Simulation summary

Within SevenNet-l3i5 (machine-learned potential), SrSnF6 (space group P312) is found to have a K0 of 25 GPa. Within SCAN, trigonal Al3Pt2 (space group P-3m1) is found to have a mean atomic volume of 15.6 A^3/atom. Within r2SCAN+SOC, rhombohedral SnSrNa2Br6 (space group R3) (remark: doubtful) is found to have a CBM effective mass of 1.53 mₑ. Within r²SCAN, orthorhombic NbVN2 (space group Pmm2) (lattice parameters set to TaNbN2 values) is found to have an average nearest-neighbour interatomic distance of 2.220 Å and a ⟨dNN⟩ (V site, 6-fold coordination) of 2.212 Å. MoWTi2Si4 (space group Pmm2) was studied in HISS, where its density of states within about 0.2 eV of the Fermi energy equals 0.364 states/eV per atom. PdTe2 (space group Pnnm) was studied in HSE06 (remark: doubtful: it relaxed to a cell whose proportions differ from the given one's by over 8%), where its mean atomic volume equals 25.8 A^3/atom. Experiment gives PdTe2 (P-3m1) a volume of 23.90 Å³/atom (113 K, diffraction). Within AM05, rhombohedral PtV4 (space group R-3m) is found to have a density of states within about 0.2 eV of the Fermi energy of 1.002 states/eV per atom. Within r2SCAN+SOC, hexagonal SnTi2 (space group P6_3/mmc) (+3% equibiaxial strain in (0001), other strain components zero) is found to have a density of states within about 0.2 eV of the Fermi energy of 0.549 states/eV per atom, a strain energy of 30.72 meV per atom and an average in-plane stress (tensile positive) of 8.362 GPa. ReO3-type calcium zirconium hexafluoride was studied in r²SCAN, where its a-axis lattice constant equals 8.533 Å, its ρ_calc equals 2.622 g/cm^3, its average nearest-neighbour interatomic distance equals 2.044 Å, its shortest Ca nearest-neighbour distance equals 2.252 Å and its d_max from Ca to its first coordination shell equals 2.252 Å. Measurements on it find a = 8.463 Å (295 K, laboratory powder X-ray diffraction). trigonal MoHfSe3Te (space group P3m1) was studied in rev-vdW-DF2, where its elastic stiffness constant C44 equals 8.86 GPa and its Poisson's ratio (Voigt–Reuss–Hill average) equals 0.277. tetragonal Au2Nb3 (space group I4/mmm) ([100] axis strained uniaxially by +1.5%) was studied in r²SCAN, where its density of states within about 0.2 eV of the Fermi energy equals 0.649 states/eV per atom, its strain energy equals 1.769 meV per atom and its stress along the uniaxial loading direction (positive for tension) equals 1.964 GPa. Within r²SCAN, monoclinic Ir10CrTa (space group C2/m) is found to have a ρ_calc of 20.83 g/cm^3, an average nearest-neighbour interatomic distance of 2.685 Å, an a-axis lattice constant of 7.703 Å, a length of lattice vector b of 7.717 Å, a lattice constant c of 6.092 Å and a cell angle beta (conventional cell) of 108.4 deg. Within r²SCAN, WP2 (space group Cmc21) is found to have a d_max from P to its first coordination shell of 2.158 Å. Within r²SCAN, cubic PdNb6Ta (space group Pm-3) is found to have an a-axis lattice constant of 5.229 Å, a ρ_calc of 9.809 g/cm^3 and an average nearest-neighbour interatomic distance of 2.690 Å. Within AM05, tetragonal iridium monoboride (IrB) (space group P4/nmm) is found to have a mean atomic volume of 10.5 A^3/atom. Within r²SCAN, orthorhombic Al2InZnSr (space group Imm2) is found to have a bulk resistivity at room temperature of 12.0 micro-ohm cm. tetragonal Cu2AgSbS4 (space group I-42m) was studied in PBEsol, where its minimum optical phonon frequency ω_min at the Γ point (imaginary modes negative) equals 41.73 1/cm. trigonal Sn4HfS3Se7 (space group P3m1) was studied in LDA (remark: doubtful: the gap is so narrow that the bands may be inverted), where its harmonic average of the effective mass of holes over crystal directions equals 0.239 mₑ. orthorhombic ZnNiHf4 (space group Cmmm) was studied in HSE06 (remark: without LO-TO splitting), where its top zone-centre optical mode equals 183 1/cm. Within r²SCAN, monoclinic GaInS2Te (space group Cc) is found to have an avg. distance from Ga to its 4 NNs of 2.390 Å and an avg. distance from In to its 4 NNs of 2.576 Å. orthorhombic ordered BeS0.2Te0.8 (space group Imm2) was studied in PBEsol, where its K0 equals 65 GPa. Ba3SiO (space group Imma) was studied in PBEsol, where its K0 equals 42 GPa. Within PET-OMat-S (machine-learned potential), rhombohedral Cd3MgS2Se2 (space group R3m) (+2% equibiaxial strain in (0001), other strain components zero) is found to have a minimum optical phonon frequency ω_min at the Γ point (imaginary modes negative) of -35.91 1/cm. monoclinic CdCu2GeSeTe3 (space group Cm) ((001) biaxial strain, ε = +0.75%) was studied in MACE-MPA-0 (machine-learned potential), where its mean atomic volume equals 28.5 A^3/atom.